1T-manganese(IV) oxide (P-3m1) by LDA (VWN) => largest spin moment on one atom 2.650 μB [experimental value: MnO2 (P42/mnm): ordered moment 2.34 μB (for Mn)]